Calculated properties

As measured, CdO (halite, Fm-3m) has a bulk modulus of 148 GPa (static compression). When wurtzite cadmium(II) oxide in P6$_{3}$mc is calculated with DFT-PBEsol, the bulk modulus B$_{0}$ is 103 GPa.
As measured, Ag (Fm-3m) has a bulk modulus of 100 GPa (fcc, commercial purity). When elemental silver (Ag) is calculated with DFT-PBEsol, the bulk modulus B$_{0}$ is 119 GPa.
When platinum silicide (PtSi) in Pm$\bar{3}$m (at the lattice parameters of CoSi) is calculated with DFT-PBE, the bulk modulus B$_{0}$ is 676 GPa.
We ran MACE-MPA-0 (machine-learned potential) on MnFePtNi in P3m1 and found that its bulk modulus B$_{0}$ is 145 GPa.
When SnGe2SiO8 in Immm is calculated with rigid-ion Morse (force field), the bulk modulus B$_{0}$ is 270 GPa.
When HfSSe in P-3m1 is calculated with optB88-vdW, the bulk modulus B$_{0}$ is 37 GPa.
We ran SevenNet-l3i5 (machine-learned potential) on MnFe$_{2}$Pt$_{4}$Pd$_{5}$ in Pmmm and found that its bulk modulus B$_{0}$ is 184 GPa.
When ordered In$_{0.625}$Sc$_{0.375}$N in Cmm2 is calculated with PET-MAD-S 1.6 (machine-learned potential), the bulk modulus B$_{0}$ is 136 GPa.
When Pt2Ni2SiGe3 in Pm is calculated with PET-OMat-S (machine-learned potential), the bulk modulus B$_{0}$ is 141 GPa.
When FeNi$_{2}$ in I4/mmm is calculated with MEAM (force field), the bulk modulus B$_{0}$ is 178 GPa.
When ordered Al$_{0.5}$Ga$_{0.5}$As in Pmn2$_{1}$ is calculated with PET-OMat-S (machine-learned potential), the bulk modulus B$_{0}$ is 63 GPa.
We ran PET-OMat-S (machine-learned potential) on RuCuAl$_{4}$ in P4/mmm and found that its bulk modulus B$_{0}$ is 104 GPa.
We ran PET-OMAD-S (machine-learned potential) on Zr4AlInN2 in P-6m2 and found that its bulk modulus B$_{0}$ is 131 GPa.
When NbMo3N4 in P-6m2 is calculated with PET-MAD-S 1.6 (machine-learned potential), the bulk modulus B$_{0}$ is 264 GPa.
In experiments on BaS (Fm-3m), the bulk modulus is 55.6 GPa. When rock-salt BaS in Fm-3m is calculated with DFT (LDA), the bulk modulus B$_{0}$ is 52 GPa.
When HgMg$_{2}$STe$_{2}$ in P3m1 is calculated with PET-OMat-S (machine-learned potential), the bulk modulus B$_{0}$ is 38 GPa.
We ran DFT (LDA) on Ga4P3N in P-43m and found that its bulk modulus B$_{0}$ is 105 GPa.
When MnCoNi2B4 in Pm is calculated with SevenNet-l3i5 (machine-learned potential), the bulk modulus B$_{0}$ is 279 GPa.
When AuB$_{3}$O$_{6}$ in C2 is calculated with DFT-PBE, the bulk modulus B$_{0}$ is 88 GPa.
When CsCdF3 (Pm-3m) is measured, the bulk modulus is 63.31 GPa (perovskite (cubic), 298 K, adiabatic, ultrasonic pulse). When cubic perovskite CsCdF3 in Pm-3m is calculated with DFT-PBEsol, the bulk modulus B$_{0}$ is 64 GPa.
When 1T-platinum diselenide in P$\bar{3}$m1 (at the lattice parameters of PtS$_{2}$) is calculated with r2SCAN+rVV10, the bulk modulus B$_{0}$ is 90 GPa.
When Au$_{2}$Cu$_{2}$InBi in I4mm is calculated with MACE-MPA-0 (machine-learned potential), the bulk modulus B$_{0}$ is 75 GPa.
When ZnGe$_{2}$SnO$_{5}$ in P3m1 is calculated with r2SCAN+rVV10, the bulk modulus B$_{0}$ is 56 GPa.
We ran DFT-PBEsol on MgCdZn$_{4}$O$_{6}$ in P3m1 and found that its bulk modulus B$_{0}$ is 131 GPa.
When Nb$_{2}$Al$_{3}$Co$_{3}$ in P$\bar{4}$m2 is calculated with MACE-MPA-0 (machine-learned potential), the bulk modulus B$_{0}$ is 150 GPa.
We ran GFN1-xTB (tight binding) on ordered Sn$_{0.875}$Si$_{0.125}$ in P3m1 and found that its bulk modulus B$_{0}$ is 58 GPa.
We ran MACE-MPA-0 (machine-learned potential) on MgCdZnO$_{3}$ in P3m1 and found that its bulk modulus B$_{0}$ is 104 GPa.
We ran DFT-PBEsol on B2 RuGa in Pm$\bar{3}$m and found that its bulk modulus B$_{0}$ is 230 GPa.
We ran MACE-MPA-0 (machine-learned potential) on MnRuCo$_{2}$Pt$_{2}$Ni$_{2}$ in P4/mmm and found that its bulk modulus B$_{0}$ is 210 GPa.
When Nb$_{2}$F in Fmmm is calculated with DFT-PBEsol, the bulk modulus B$_{0}$ is 156 GPa.
When Ca$_{3}$ZnO$_{4}$ in Pm$\bar{3}$m is calculated with MACE-MPA-0 (machine-learned potential), the bulk modulus B$_{0}$ is 111 GPa.
Measurements on MgSe (Fm-3m) find a bulk modulus of 62.8 GPa (powder, energy-dispersive X-ray diffraction under pressure). When wurtzite magnesium selenide is calculated with MACE-MPA-0+D3(BJ) (machine-learned potential), the bulk modulus B$_{0}$ is 51 GPa.